{"compound": "Ge1 N4 Si2", "space_group": "P2_1/m", "system": "applied [100]–[010] shear of +1.2%", "method": "r2SCAN", "m_e* [m_e]": 0.42}
{"compound": "pyrite-type magnesium ditelluride", "system": "ε_biax = +1.5% in the (111) plane", "lab value": "unstrained MgTe2 (Pa-3): volume 28.89 Å³/atom (diffraction)", "method": "PBEsol", "V/N [Å3/atom]": 29}
{"compound": "Hg1 S2 Zn1", "space_group": "P3m1", "method": "SevenNet-l3i5+D3(BJ) (machine-learned potential)", "Hill shear modulus [GPa]": 18.21, "polycrystalline Young's modulus (Hill) [GPa]": 49.87, "C11 [GPa]": 83.27, "C12 [GPa]": 52.96, "C13 [GPa]": 45.88, "C33 [GPa]": 119.7}
{"compound": "elpasolite Rb2KVF6", "method": "PBEsol", "ΔE_f [eV atom⁻¹]": -2.9}
{"compound": "S1 Se1 Zn2", "space_group": "P3m1", "method": "Stillinger-Weber (force field)", "C44 [GPa]": 35.41}
{"compound": "Bi1 Na2 O6 Sb1", "space_group": "R3", "system": "ε_biax = +0.5% in the (0001) plane", "method": "PBE0@PBE", "calculated energy gap [eV]": 3.8}
{"compound": "As1 Se3 Sn1", "system": "two-dimensional structure, +2.4% in-plane uniaxial strain perpendicular to the shortest lattice vector", "method": "PBEsol", "nearest-neighbor distance averaged over all atoms [Å]": 2.479, "thickness between the outermost atoms [Å]": 3.588, "shortest Se nearest-neighbour distance [Å]": 2.373, "first-shell Se bond distance (max.) [Å]": 2.395, "in-plane transverse strain [%]": -1.701}
{"compound": "Ge1 Ir1 Pt1 Si1", "space_group": "Pmn2_1", "system": "+2% uniaxial deformation along [010]", "method": "PBEsol", "first-shell Pt bond distance (max.) [Å]": 2.986, "mean lateral strain ε_lat [%]": -0.664}